DFT results

When MnF3 (C2/c, No. 15) (element: Mn) is calculated with r²SCAN+U (U by linear response), the energy gap at the r²SCAN+U level with its own on-site U and no intersite V is 1.88 eV.
When Cs2NiAs2 (Pnma) is calculated with r²SCAN, the magnetic moment is 0.00 μB per atom.
When PbMnO3 (Pnma, No. 62) is calculated with r²SCAN, the theoretical density is 7.90 g/cm³, the energy above the lowest-energy combination of other phases is 96 meV per atom and the atomisation energy per atom is 4.59 eV per atom.
We ran r²SCAN on Li2TcO3 (C2/m, No. 12) and found that its theoretical density is 5.12 g/cm³, its energy above the lowest-energy combination of other phases is 5 meV per atom and its atomisation energy per atom is 5.00 eV per atom.
We ran r²SCAN+rVV10 on beta-SnSe and found that its magnetic moment is 0.00 μB per atom.
When tetragonal BaMoO4 is calculated with HSE06, the calculated smallest direct gap is 5.73 eV, the theoretical density is 4.88 g/cm³ and the energy above the lowest-energy combination of other phases is -145 meV per atom. Experiment gives it an optical gap of 4.3 eV (scheelite, powder, solid-state synthesis at 900 C, crystallite size 154 nm, UV-Vis absorption) and a density of 4.975 g/cm³ (298 K).
When BiO2 (C2/c, No. 15) is calculated with r²SCAN+D4, the volume is 14.1 Å^3/atom. In the lab, BiO2 (C2/c) shows a volume of 13.98 Å³/atom (diffraction).
When AgAsO3 (R-3, No. 148) is calculated with Slack's formula on r²SCAN's elastic constants, the phonon thermal conductivity at T = 300 K (Slack model) is 0.9 W/m·K.
We ran r²SCAN+rVV10 on CsCuBr2 (C2/c, No. 15) and found that its volume is 31.9 Å^3/atom.
We ran r²SCAN+rVV10 on K3Sc(PO4)2 (P-3, No. 147) and found that its volume is 13.7 Å^3/atom. In the lab, K3Sc(PO4)2 (P-3) shows a volume of 13.99 Å³/atom (293 K, diffraction).
When NaTe (P6_3/mmc, No. 194) (spin polarisation off) is calculated with HSE06, the formation energy per atom is -0.76 eV per atom. When NaTe (phase not stated) is measured, the formation enthalpy is -41.4 kcal/mol (298 K).
We ran PBE on LiAgGa2S4 (I-4, No. 82) and found that its volume is 21.3 Å^3/atom.